DFT results

Calculations on Na3Zn2SbO6 in C2/m with Boltzmann equation in r2SCAN yield a proportion of κL due to wave-like phonon tunnelling at 300 K (Boltzmann equation, r2SCAN) of 8.31 %, a max/min LTC anisotropy at 300 K (DFT-r2SCAN + BTE) of 1.42, a lowest directional κL at 300 K (r2SCAN) of 4.03 W/m-K, a mean relative spectral width of the phonon modes at 300 K from Boltzmann transport theory at the r²SCAN level of 3.25 % and a BTE-calculated mean phonon thermal conductivity κph at 300 K using the r²SCAN functional of 5.09 W/m-K. Calculations on MgCdGe2P4 in I-4 with Boltzmann equation in r2SCAN yield a proportion of κL due to wave-like phonon tunnelling at 300 K (Boltzmann equation, r2SCAN) of 0.54 %, a max/min LTC anisotropy at 300 K (DFT-r2SCAN + BTE) of 1.06, a minimum over directions of the lattice thermal conductivity κl at 300 K from r2SCAN Boltzmann transport of 13.05 W/m-K, a mean relative spectral width of the phonon modes at 300 K from Boltzmann transport theory at the r²SCAN level of 0.73 % and a BTE-calculated mean phonon thermal conductivity κph at 300 K using the r²SCAN functional of 13.61 W/m-K. With Boltzmann equation in r2SCAN, we obtain for SmV2O6(IO3) in Pbcm a proportion of κL due to wave-like phonon tunnelling at 300 K (Boltzmann equation, r2SCAN) of 25.22 % and a mean phonon Γ/ω (r2SCAN, 300 K) of 2.8 %. Calculations on double perovskite Ba2InSbO6 with Boltzmann equation in r2SCAN yield a proportion of κL due to wave-like phonon tunnelling at 300 K (Boltzmann equation, r2SCAN) of 7.21 %, a max/min LTC anisotropy at 300 K (DFT-r2SCAN + BTE) of 1.00, a minimum over directions of the lattice thermal conductivity κl at 300 K from r2SCAN Boltzmann transport of 5.17 W/m-K, a mean relative spectral width of the phonon modes at 300 K from Boltzmann transport theory at the r²SCAN level of 2.61 % and a BTE-calculated mean phonon thermal conductivity κph at 300 K using the r²SCAN functional of 5.17 W/m-K. Calculations on chalcopyrite CuAlS2 in I-42d with Boltzmann equation in r2SCAN yield a proportion of κL due to wave-like phonon tunnelling at 300 K (Boltzmann equation, r2SCAN) of 1.82 %, a max/min LTC anisotropy at 300 K (DFT-r2SCAN + BTE) of 1.03, a minimum over directions of the lattice thermal conductivity κl at 300 K from r2SCAN Boltzmann transport of 6.87 W/m-K, a mean relative spectral width of the phonon modes at 300 K from Boltzmann transport theory at the r²SCAN level of 2.40 % and a BTE-calculated mean phonon thermal conductivity κph at 300 K using the r²SCAN functional of 7.02 W/m-K. With Boltzmann equation in r2SCAN+rVV10, we obtain for NaSnN in P63mc a proportion of κL due to wave-like phonon tunnelling at 300 K (Boltzmann equation, r2SCAN) of 0.49 %, a max/min LTC anisotropy at 300 K (DFT-r2SCAN + BTE) of 4.67, a minimum over directions of the lattice thermal conductivity κl at 300 K from r2SCAN Boltzmann transport of 4.56 W/m-K, a mean relative spectral width of the phonon modes at 300 K from Boltzmann transport theory at the r²SCAN level of 1.13 %, a BTE-calculated mean phonon thermal conductivity κph at 300 K using the r²SCAN functional of 15.72 W/m-K and an average lattice thermal conductivity at 300 K for a grain size of 20 nm (r2SCAN+rVV10) of 5.62 W/m-K. Calculations on Sc2GeS in R-3m with Boltzmann equation in r2SCAN yield a proportion of κL due to wave-like phonon tunnelling at 300 K (Boltzmann equation, r2SCAN) of 1.06 % and a mean phonon Γ/ω (r2SCAN, 300 K) of 0.7 %. With Boltzmann equation in r2SCAN, we obtain for chalcopyrite AgGaSe2 a proportion of κL due to wave-like phonon tunnelling at 300 K (Boltzmann equation, r2SCAN) of 15.12 %, a max/min LTC anisotropy at 300 K (DFT-r2SCAN + BTE) of 1.16, a minimum over directions of the lattice thermal conductivity κl at 300 K from r2SCAN Boltzmann transport of 0.74 W/m-K, a mean phonon Γ/ω (r2SCAN, 300 K) of 5.0 % and a BTE-calculated mean phonon thermal conductivity κph at 300 K using the r²SCAN functional of 0.81 W/m-K. In the lab, it shows a thermal conductivity of 1.1 W/(m K) (295 K, earlier value).